First-principles data

[PBE0] triclinic Ag₂Mo₂O₇ (remark: it relaxed far from the starting structure): calculated band gap = 4.17 eV [measured: band gap 2.63 eV (diffuse reflectance)]
[BEEF-vdW] monoclinic rhodium silicide RhSi (P2₁/c): calculated band gap = 0.00 eV
[r²SCAN0] cubic iron oxide FeO (Fm3̄m), DFT+U geometry obtained with the r2SCAN functional: calculated band gap = 3.35 eV
[PBE0] monoclinic Li₂In₂SiSe₆ (Cc), structure relaxed with r2SCAN+rVV10: calculated band gap = 3.12 eV [measured: optical gap 2.54 eV (at an unstated temperature)]
[GGA-PBE] chalcopyrite LiGaTe₂: calculated band gap = 1.60 eV [measured: band gap 2.31 eV (chalcopyrite)]
[DD-RSH-CAM with spin-orbit coupling] SrCu2O2 (I41/amd), on the r2SCAN structure: calculated band gap = 4.15 eV [measured: band gap 3.3 eV (298 K)]
[HSE06, corrected for spin-orbit coupling] orthorhombic SrPbO₃ (Pnma): calculated band gap = 1.40 eV [measured: band gap 1.76 eV (optical)]
[vdW-DF3-opt2] farringtonite Mg₃(PO₄)₂ (P2₁/c): calculated band gap = 5.08 eV